Computed values

- Hf₂O₉RbY₃ (P2₁/m): r2SCAN+rVV10 atomic volume 14 Å³/atom
- La₂MgO₆Si (R3̄): DFT (r2SCAN) atomic volume 11 Å³/atom
- Mo31Rh5Al4 (P4/mmm): DFT (r2SCAN) atomic volume 15 Å³/atom
- Fe₈RuSi₈W₇ (F4̄3m): DFT (r2SCAN) atomic volume 14 Å³/atom
- Hf3TaC3N (Pm-3m): DFT (r2SCAN) atomic volume 12 Å³/atom
- CrN₃₃O₁₅Zr₃₁ (P1): DFT (r2SCAN) atomic volume 13 Å³/atom
- Na₂O₃Si (Cmc2₁): hybrid DFT (HSE06) atomic volume 13 Å³/atom [expt.: volume 12.58 Å³/atom (diffraction)]
- AgMg₂RhSb₂ (P2₁/m): r2SCAN+rVV10 atomic volume 20 Å³/atom
- CLa₂N₂O₂ (P3̄m1): r2SCAN+rVV10 atomic volume 16 Å³/atom
- KS₅Se₄ (P1̄): r2SCAN+rVV10 atomic volume 29 Å³/atom
- Br₁₀NiTb₆ (P1̄): r2SCAN+rVV10 atomic volume 30 Å³/atom
- GaHoOP (P6₃/mmc): DFT (r2SCAN) atomic volume 17 Å³/atom